{"compound": "Al3La2Pt", "space_group": "R-3m, #166", "system": "at 2 GPa", "method": "PET-MAD-S 1.6 (machine-learned potential)", "remark": "without LO-TO splitting", "top zone-centre optical mode [1/cm]": 309}
{"compound": "MnRbSe2", "space_group": "I-4m2, #119", "method": "DFT-PBEsol", "enthalpy of formation [eV atom⁻¹]": -0.62}
{"compound": "La2O2Se", "space_group": "I4/mmm, #139", "system": "-0.5% biaxial strain in the (001) plane", "method": "DFT (r2SCAN)", "remark": "without LO-TO splitting", "top zone-centre optical mode [1/cm]": 454}
{"compound": "SnTi2Zn", "space_group": "P4/mmm, #123", "method": "DFT (r2SCAN)", "volumetric mass density [g/cm^3]": 6.815, "average nearest-neighbor distance ⟨d_NN⟩ [angstrom]": 2.865, "cell parameter a [angstrom]": 4.052, "unit cell dimension c [angstrom]": 4.153, "average of the 12 shortest interatomic distances from the Sn site [angstrom]": 2.889}
{"compound": "GeLa2MgO6", "space_group": "R-3, #148", "system": "at 20 GPa", "method": "hybrid DFT (HSE06)", "remark": "without LO-TO splitting", "top zone-centre optical mode [1/cm]": 846}
{"compound": "Ge4Ni2TiZr", "space_group": "P4mm, #99", "method": "rev-vdW-DF2", "theoretical band-gap energy [eV]": 0.00}
{"compound": "ordered GaTe0.5Se0.5", "space_group": "R3m, #160", "method": "PBEsol+D3", "enthalpy of formation [eV atom⁻¹]": -0.42}
{"compound": "BrCa2Cl5Li2", "space_group": "P1, #1", "method": "SevenNet-0 (machine-learned potential)", "bulk modulus K [GPa]": 17}
{"compound": "AgCuMgSc", "space_group": "F-43m, #216", "method": "DFT-PBEsol", "C44 [GPa]": 50.29, "Poisson's ratio ν_H in the Hill approximation": 0.323, "polycrystalline P-wave velocity [km/s]": 4.750, "transverse sound velocity v_t of the polycrystalline aggregate [km/s]": 2.430, "Debye temperature Θ_D from the average sound velocity [K]": 314.4}
{"compound": "BCo2GeY", "space_group": "I4mm, #107", "method": "DFT-PBEsol", "bulk modulus K [GPa]": 145}
{"compound": "Cu2Ni", "space_group": "I4/mmm, #139", "system": "-2.4% uniaxial strain along [110], other dimensions held", "method": "DFT-PBEsol", "average DOS within approximately ±0.2 eV of the Fermi level [states/eV per atom]": 0.640, "mean Fermi velocity ⟨v_F⟩ [10⁵ m/s]": 4.621, "ΔE vs. the undeformed cell [meV per atom]": 4.720, "uniaxial stress σ (positive in tension) [GPa]": -6.021}
{"compound": "CaS3", "space_group": "Aea2, #41", "method": "BEEF-vdW", "mean atomic volume [Å^3/atom]": 23.2}
{"compound": "AgCuPt", "space_group": "I4mm, #107", "method": "HISS+SOC", "mean atomic volume [Å^3/atom]": 14.7}
{"compound": "I5In4Rb", "space_group": "I4/m, #87", "method": "PBE0+SOC", "theoretical band-gap energy [eV]": 2.99}
{"compound": "NiSnGe", "space_group": "F-43m", "method": "optPBE-vdW", "remark": "without LO-TO splitting", "top zone-centre optical mode [1/cm]": 170}
{"compound": "AlLa2O6Sc", "space_group": "P-6m2, #187", "method": "DFT-PBEsol", "softest optical mode frequency at q = 0 (negative if unstable) [1/cm]": 56.51, "direction-averaged optical dielectric constant": 3.861, "directionally averaged long-wavelength refractive index": 1.965}
{"compound": "BaS3Sn2", "space_group": "I4/mmm, #139", "method": "AM05", "enthalpy of formation [eV atom⁻¹]": -1.01}
{"compound": "BaF6Si", "space_group": "Fm-3m, #225", "method": "optB88-vdW", "mean atomic volume [Å^3/atom]": 19.9, "experimental value": "BaF6Si (R-3m): volume 13.08 Å³/atom (diffraction)"}
{"compound": "Ge2LaPt2", "space_group": "I4/mmm, #139", "method": "DFT (r2SCAN)", "remark": "without LO-TO splitting", "top zone-centre optical mode [1/cm]": 219}
{"compound": "Au2Li2S4Ti", "space_group": "I-42m, #121", "method": "SG4", "direction-averaged optical dielectric constant": 6.898, "directionally averaged long-wavelength refractive index": 2.626}
{"compound": "HfZn3", "space_group": "Pm-3m, #221", "method": "DFT-PBEsol", "bulk modulus K [GPa]": 117}
{"compound": "Nb2Pd", "space_group": "I4/mcm", "method": "DFT-PBEsol", "mean atomic volume [Å^3/atom]": 17.0}
{"compound": "CaGa3Pd2", "space_group": "P6/mmm, #191", "method": "PET-OMAD-S (machine-learned potential)", "modulus of rigidity (Hill average) [GPa]": 46.71, "isotropic Young's modulus in the Voigt–Reuss–Hill (VRH) scheme [GPa]": 120.4, "C11 [GPa]": 139.4, "C12 [GPa]": 56.71, "C13 [GPa]": 66.60, "C33 [GPa]": 215.8}
{"compound": "As2MgSi", "space_group": "Cm, #8", "method": "DFT-PBEsol", "enthalpy of formation [eV atom⁻¹]": -0.23}